Simulation summary

Crystal, Space group, Theory, Volume [Å³ per atom], experiment
Pd2B, "P63/mmc, #194", LDA, 11.9, Pd2B (Pnnm): volume 12.47 Å³/atom (diffraction)